Calculated properties

Crystal, Space group, Case, experiment, Functional, Remark, Result
perovskite lanthanum titanium trioxide, "Pnma, no. 62", -, "a = 5.633, b = 5.617, c = 7.915 Å (orthorhombic perovskite, 300 K, Pbnm setting, x-ray diffraction, on the paper's own axes)", r2SCAN, -, unit-cell parameter a 5.611 angstrom; lattice constant b 7.892 angstrom; cell parameter along the c axis 5.562 angstrom; density 6.332 g/cm3; average distance from each atom to its closest neighbor 2.102 angstrom; min. La–1NN distance 2.471 angstrom
MgCo2AsP, Fmm2, I4mm order, -, r2SCAN, -, calculated band gap 0.00 eV
trigonal Sn4VTe10, "P-3m1, no. 164", -2% uniaxial deformation along [11-20], -, HSE06+D3(BJ), -, "density of states within about 0.4 eV of the Fermi energy 0.367 states/eV per atom; spin polarisation of the electronic states near the Fermi level 3.57 %; highest spin moment of any atom 2.111 μ_B; strain energy -0.965 meV per atom; σ (uniaxial, tension positive) -0.228 GPa"
trigonal HfSeTe, "P3m1, no. 156", -, -, rVV10, -, average volume per atom 28.6 Å³ per atom
trigonal Gd2CN2O2, "P-3m1, no. 164", -, -, LDA+U, -, highest spin moment of any atom 6.829 μ_B
Zr3B2, P4/mbm, -, -, PBEsol, -, calculated band gap 0.00 eV
Zr5S4, I4/m, -, -, vdW-DF3-opt2, -, density of states within about 0.2 eV of the Fermi energy 0.734 states/eV per atom
body-centered tetragonal niobium dioxide, "I41/a, no. 88", -, electron mass = 13 m_e, r2SCAN, -, effective mass of electrons 4.84 m_e
monoclinic C6HF5O, "Cc, no. 9", -, -, r2SCAN+D3(BJ)-ATM, doubtful, m_h* (harmonic average over directions) 6.951 m_e
monoclinic CI4 (carbon tetraiodide), "C2/c, no. 15", -, -, B3LYP, -, calculated lowest direct band-gap energy E_dir 2.461 eV
orthorhombic ZrNAt, "Pmmn, no. 59", -, -, rev-vdW-DF2, -, ΔH_f -1.50 eV atom⁻¹
Ti4NiAg, P4/mmm, -, -, PBEsol, -, bulk modulus 138 GPa